Simulation summary

SnTiPb2O6 [P4/mmm, #123], on the lattice of Ba2TiSnO6 by LDA → mean distance to the nearest neighbour 2.153 Å, mean distance from the Pb site to its 12 nearest neighbours 2.847 Å
PbHfSrBaO6 [F-43m, #216] by PBE (remark: doubtful) → hole mass (harmonic mean over directions) 1.215 m_e
Ti4Ta4CN7 [Amm2] by MACE-MPA-0 (machine-learned potential) → lowest optical phonon at the zone centre (negative if imaginary) 36.49 cm⁻¹
α-NiS [P63/mmc, #194], +2% uniaxial strain along [1-100], other dimensions held by PBEsol (remark: without LO-TO splitting) → highest zone-center phonon frequency 281 cm-1; vs measured: unstrained NiS (R3m): highest zone-centre phonon = 370 cm⁻¹ (Raman)
wurtzite ZnTe, +0.8% biaxial strain in the (0001) plane by HSE06 → theoretical smallest direct gap 1.736 eV; vs measured: ZnTe (P63mc): band gap = 2.3 eV (nanostructure, micro-photoluminescence of single nanowires at room temperature)
WO3 [Pm-3m], +1% uniaxial strain along [001] by LDA → theoretical band gap 0.49 eV; vs measured: unstrained WO3 (phase not stated): band gap = 2.8 eV (indirect, approximate)
cubic CsHgCl3 [Pm-3m] by PBE → bulk modulus 28 GPa
ordered CoGa0.5Al0.5 [P4/mmm, #123], -0.8% biaxial strain in the (100) plane by r2SCAN → density of states within about 0.2 eV of the Fermi level 0.464 states/eV per atom, mean Fermi velocity 2.524 10⁵ m/s
WAsBr, sheet, +1% biaxial strain in its plane by PET-OMAD-S (machine-learned potential) (remark: without LO-TO splitting) → highest zone-center phonon frequency 254 cm-1
TaScO4 [Pc, #7], +1% biaxial strain in the (010) plane by r2SCAN → longest distance from Sc to its first shell of neighbours 2.298 Å, strain normal to the (010) plane -0.685 %
PaYO4 [I41/amd, #141], +4.5% biaxial strain in the (001) plane by HSE06 → theoretical band gap 4.07 eV
TiLaSi2 [Pmn21, #31], -0.5% biaxial strain in the (001) plane by PET-OMAD-S (machine-learned potential) → energy relative to the unstrained cell 0.621 meV/atom, mean in-plane stress, positive in tension -1.056 GPa
B20 FeSi by PBE (remark: without LO-TO splitting) → highest zone-center phonon frequency 466 cm-1; vs measured: highest zone-centre phonon = 466 cm⁻¹ (cubic, single crystal, 20 K, infrared reflectivity with Kramers-Kronig analysis)
Ti3AlN [Pm-3m], +3% uniaxial strain along [110], other dimensions held by PBEsol → mean distance to the nearest neighbour 2.224 Å, shortest distance from Al to its first shell of neighbours 2.889 Å, longest distance from Al to its first shell of neighbours 2.976 Å
SiGe15 [P3m1] by LDA → volume 21.6 Å³/atom
galena (PbS) [Fm-3m, #225] by LDA (remark: without LO-TO splitting) → highest zone-center phonon frequency 32 cm-1; vs measured: highest zone-centre phonon = 65.04 cm⁻¹ (300 K, zone-centre TO phonon)
ordered NaTa0.5Nb0.5O3 [Fm-3m, #225] by PBEsol → Poisson's ratio (Hill average) 0.265, longitudinal speed of sound in a polycrystal 7.891 km/s, transverse speed of sound in a polycrystal 4.463 km/s, elastic Debye temperature 640.4 K
ScGe2SbTe5 [P3m1, #156], +0.5% uniaxial strain along [1-100] by rev-vdW-DF2 → theoretical band gap 0.40 eV
ordered K0.5Cs0.5Cl0.5I0.5 [P4/mmm, #123], at 1 GPa by PBEsol+D3 → theoretical band gap 4.01 eV
ordered MoS0.25Se1.75 [P3m1, #156], -0.8% biaxial strain in the (0001) plane by HSE06@PBE → theoretical smallest direct gap 1.690 eV
HgAgN [P-6m2, #187] by LDA → density of states within about 0.2 eV of the Fermi level 0.104 states/eV per atom
LiYV3O8 [P3m1] by r2SCAN → net magnetic moment 0.23 μB/atom
NiFeB2 [Pmn21, #31], +0.75% uniaxial strain along [100] by CHGNet 0.3.0 (machine-learned potential) → energy relative to the unstrained cell 0.236 meV/atom, uniaxial stress, positive in tension 1.212 GPa
InB6As7 [Fmm2, #42] by GFN1-xTB (tight binding) → lowest optical phonon at the zone centre (negative if imaginary) -237.0 cm⁻¹